First-principles data

Crystal	Space group	System	Method	Remark	Atomic volume [A^3/atom]	expt.
K2HgSnSe4	I-42m, No. 121	-	r2SCAN meta-GGA	-	29.1	volume 28.27 Å³/atom (diffraction)
Zr2IrNiGe4	Pm, No. 6	+1.5% [001] uniaxial strain	r2SCAN meta-GGA	-	17.3	-
BaSrHfS4	Cmmm, No. 65	-	DFT (PBEsol)	-	25.9	-
TlSe-type In0.5Ga0.5Se	-	initial space group I4cm	r2SCAN meta-GGA	-	25.8	-
Ru2AgCu5	P3m1, No. 156	-	vdW-DF3-opt2	-	12.9	-
LaCu3O4	Pm-3n, No. 223	pressure: 8 GPa	MACE-MPA-0 (machine-learned potential)	-	11.6	-
BaCrF6	Fm-3m, No. 225	-	DFT (PBEsol)	-	21.0	BaCrF6 (R-3m): volume 13.83 Å³/atom (diffraction)
ordered GeSe0.5Te0.5	Cm, No. 8	-	DFT (PBEsol)	-	24.0	-
Ti6PtIn	Pm-3, No. 200	-	rev-vdW-DF2	-	16.7	-
PdGaSn	R3m	-	r2SCAN meta-GGA	-	19.1	-
μ-Ta7Ni6	-	-	MACE-MPA-0 (machine-learned potential)	-	14.6	-
B2 RuGa	Pm-3m	+0.75% biaxial strain in the (001) plane	TM	-	13.6	unstrained RuGa (Pm-3m): volume 13.64 Å³/atom (diffraction)
OsIn3	P42/mnm	-	DFT (PBEsol)	-	22.3	-
NiZn7	Fm-3m, No. 225	biaxially strained by -1.2% in the (111) plane	PET-OMAD-S (machine-learned potential)	-	12.9	-
Tl2CdPbS4	I-42m, No. 121	-	DFT (PBEsol)	-	25.0	-
Ga5Al2As5Sb2	R3m	+1.5% uniaxial strain along [0001]	SG4	-	24.5	-
ZrPtSi	Pnma	-1% uniaxial strain along [001]	PET-OMat-S+D3(BJ) (machine-learned potential)	-	15.9	unstrained ZrPtSi (Pnma): volume 16.17 Å³/atom (295 K, diffraction)
Pb5MgSe3Te3	P3m1, No. 156	biaxially strained by -1.5% in the (11-20) plane	PET-OMat-S (machine-learned potential)	-	30.7	-
CoPtNi2Si4	I4mm, No. 107	biaxially strained by -1.2% in the (001) plane	r2SCAN meta-GGA	-	11.9	-
Cd5STe4	Imm2	-	DFT (PBEsol)	-	32.1	-
rhombohedral perovskite LaCuO3	-	-	DFT-LDA	-	11.0	volume 11.54 Å³/atom (diffraction)
ordered Zn0.4Cd0.2Hg0.4Se0.4Te0.6	P1, No. 1	Cm-type order, 54% pairs of dissimilar atoms	Stillinger-Weber (force field)	-	29.2	-
CoNiGe2Si2	R3m, No. 160	-	r2SCAN meta-GGA	-	13.7	-
Ag2FeCuP2O8	P-4, No. 81	+1.5% [001] uniaxial strain	revPBE0	doubtful: it relaxed to a cell whose proportions differ from the given one's by over 8%	14.6	-